crystal, symmetry, method, bulk modulus [GPa], experiment
La2PtSi3, Fmmm, r2SCAN, 101, -
FePt3Al, C2/c, r2SCAN, 215, -
α-ZnP2, P4_32_12, r2SCAN, 77, "bulk modulus = 63.6 GPa (single crystal, ultrasonic velocities)"
GaSc6S5, C2/m, r2SCAN, 96, -
ZnMgLa2Se5, Cmc2_1, r2SCAN, 65, -
In3AsS2, Immm, r2SCAN, 67, -
Ca6AuZn5, Cmmm, r2SCAN, 40, -
Zn3Au2CuHf3, P-62m, r2SCAN, 146, -
SnPtSe, P2_13, r2SCAN, 116, -
Mn(NO3)2, Pa-3, r2SCAN+U, 34, -
YF3, Pm-3m, r2SCAN, 78, -
Ta2Co2GaSb, I-42d, r2SCAN, 188, -